We ran DFT-r2SCAN on In2O2(CN2) [#10] and found that its crystallographic density D_x is 4.94 g/cm3, its energy relative to competing phases is 157 meV per atom and its cohesive energy is 4.70 eV atom⁻¹. We ran DFT-r2SCAN on BaSn2 [#164] and found that its net magnetization is 0.0 μB/atom. We ran r2SCAN+rVV10 on LiHoO2 [#14] and found that its V/N is 13 Å^3/atom. When Ag6HgO8 [#225] is calculated with DFT-r2SCAN, the crystallographic density D_x is 6.62 g/cm3, the energy relative to competing phases is 42 meV per atom, the cohesive energy is 2.83 eV atom⁻¹ and the electronic density of states at the Fermi level N(E_F) is 0.53 per eV per atom. We ran r2SCAN+rVV10 on CsPaSe3 [#194] and found that its V/N is 36 Å^3/atom. We ran DFT-r2SCAN on BaZnMnN2 [#129] and found that its crystallographic density D_x is 6.50 g/cm3, its energy relative to competing phases is 159 meV per atom and its cohesive energy is 3.76 eV atom⁻¹. In the lab, CeVO4 (I41/amd) shows a volume of 14.83 Å³/atom (diffraction). When zircon-type CeVO4 is calculated with DFT-PBE, the V/N is 15 Å^3/atom. When K3Cu3P2 [#166] is calculated with DFT-PBE, the formation enthalpy is -0.3 eV atom⁻¹. We ran DFT-r2SCAN on Cs3TlF6 [Fm-3m] and found that its theoretical band gap is 4.4 eV. We ran DFT-r2SCAN on CsAsTeO6 [#149] and found that its net magnetization is 0.0 μB/atom. When IrSeI [#12] is calculated with rev-vdW-DF2, the formation enthalpy is -0.1 eV atom⁻¹. We ran DFT-r2SCAN on BaCa(CO3)2 [#148] and found that its formation enthalpy is -2.4 eV atom⁻¹.